Computed values

At the r2SCAN level, the (0001) surface of CsSc2S3 (space group P-3m1) shows a work function φ of 1.98 eV.
At the r2SCAN level, the (101) surface of NaCu2Si2 (space group I4/mmm) shows a work function φ of 3.25 eV.
According to r2SCAN, the (121) surface of TiFeCo (space group Imma) has a work function φ of 4.30 eV.
At the r2SCAN level, the (10-17) surface of Ti5CN4 (space group R-3m) shows a work function φ of 2.93 eV.
According to r2SCAN, the (0001) surface of Ti6Cu8O3 (space group P-3) has a work function φ of 4.20 eV.
According to r2SCAN, the (132) surface of Ti9N7 (space group C2/m) has a work function φ of 3.00 eV.
According to r2SCAN, the (11-23) surface of Li6CuAl2 (space group R-3m) has a work function φ of 3.14 eV.
At the r2SCAN level, the (101) surface of Li8Ga (space group I4/mmm) shows a work function φ of 2.91 eV.
According to LDA, the (11-20) surface of MoTe (space group P63/m) has a work function φ of 5.03 eV.
According to PBEsol, the (151) surface of Pd5Au4Sn (space group Cmmm) has a work function φ of 5.16 eV.
According to r2SCAN, the (112) surface of Ni6RuZn (space group P4/mmm) has a work function φ of 4.91 eV.
At the r2SCAN+rVV10 level, the (001) surface of Pb2BiTe4 (space group C2/m) shows a work function φ of 5.65 eV.
According to r2SCAN, the (110) surface of YPdCu4 (space group F-43m) has a work function φ of 3.93 eV.
According to r2SCAN, the (001) surface of YAsS (space group Cmce) has a work function φ of 5.30 eV.
According to r2SCAN, the (011) surface of RuIrSiP (space group P21/c) has a work function φ of 5.18 eV.
According to r2SCAN, the (130) surface of Dy2NiSn6 (space group Cmmm) (NM calculation) has a work function φ of 4.35 eV.
At the r2SCAN level, the (21-30) surface of ZrZnIn (space group P63/mmc) shows a work function φ of 4.40 eV.
According to r2SCAN, the (210) surface of IrSi (space group P213) has a work function φ of 4.98 eV. When IrSi (Pnma) is measured, the work function is 5.08 eV (photoemission in UHV).
At the LDA level, the (010) surface of SrCa2Be2ZnSi3 (space group Cmcm) shows a work function φ of 3.76 eV.
According to r2SCAN, the (331) surface of Cd3Sn (space group Pm-3m) has a work function φ of 4.01 eV.
According to r2SCAN+rVV10, the (331) surface of Ba6RuSn2 (space group Fm-3m) has a work function φ of 2.33 eV.
At the PBEsol level, the (21-30) surface of CaRh3Zn2 (space group P6/mmm) shows a work function φ of 3.83 eV.
At the LDA level, the (100) surface of Nb2N3 (space group Pnma) shows a work function φ of 5.36 eV.
According to r2SCAN, the (411) surface of MnGa4 (space group Im-3m) has a work function φ of 4.18 eV.
According to r2SCAN, the (111) surface of Ta6FeIr (space group Pm-3) has a work function φ of 3.92 eV.
At the PBEsol level, the (10-17) surface of BaCu2Ga (space group R-3m) shows a work function φ of 2.82 eV.
At the PBEsol level, the (30-31) surface of LaNi2Ir3 (space group P6/mmm) (NM calculation) shows a work function φ of 4.32 eV.
At the r2SCAN+rVV10 level, the (111) surface of LaIr (space group Cmcm) shows a work function φ of 3.52 eV.
According to r2SCAN, the (011) surface of La6Rh5 (space group Pnnm) has a work function φ of 2.73 eV.
At the r2SCAN level, the (001) surface of Ca6Au5 (space group Immm) shows a work function φ of 2.70 eV.
At the r2SCAN+rVV10 level, the (001) surface of TaNi2Te2 (space group Pnma) (NM calculation) shows a work function φ of 4.46 eV.
At the r2SCAN level, the (021) surface of Sc5Os4Ga (space group Cmmm) shows a work function φ of 3.56 eV.